Calculated properties

Formula, Symmetry, Case, Functional, Result, experimental value
CaZnGeSb2, P-6m2, -, rev-vdW-DF2, atomic volume 28.5 Å3/atom, -
ZrNb3O8, Pmm2, -, rSCAN, "near-Fermi-level density of states (DOS, window half-width ≈ 0.4 eV) 0.258 states/eV per atom", -
CdK₂Se₂O₆, "R-3m, rhombohedral", -, DFT (PBE), lowest zone-center optical phonon frequency (negative if imaginary) -51.45 cm⁻¹; one-third of the trace of the high-frequency dielectric tensor 3.151; long-wavelength refractive index n_∞ averaged over polarisation directions 1.775; double refraction (n_e − n_o) -0.216, -
PtHfSi, "Pnma, orthorhombic", ε_biax = +2% in the (001) plane, DFT (PBEsol), atomic volume 16.2 Å3/atom, unstrained PtHfSi (Pnma): volume 15.91 Å³/atom (diffraction)
ordered InAs₀.₅P₀.₅, "P3m1, trigonal", ε_biax = +2% in the (0001) plane, r2SCAN meta-GGA, atomic volume 27.9 Å3/atom, -
GaGe, "F-43m, cubic", lattice fixed to that of SnGe, rSCAN, "near-Fermi-level density of states (DOS, window half-width ≈ 0.2 eV) 0.709 states/eV per atom; average v_F 6.404 10⁵ m/s", -
ordered Zr₀.₂₅Ti₀.₇₅Si, "Pmc2₁, orthorhombic", "30% unlike-species pairs, Pmc21 ordering", DFT (PBEsol), E_form -0.87 eV atom⁻¹, -
Ru2PtNi, P3m1, -0.5% biaxial strain in the (0001) plane, r2SCAN meta-GGA, unit-cell edge length a 2.695 Å; cell parameter along the c axis 8.471 Å; mass density 14.21 g/cc; average distance from each atom to its closest neighbor 2.566 Å; shortest center-to-vertex distance in the Pt coordination polyhedron 2.641 Å; longest Pt–neighbour distance in the first coordination sphere 2.776 Å, -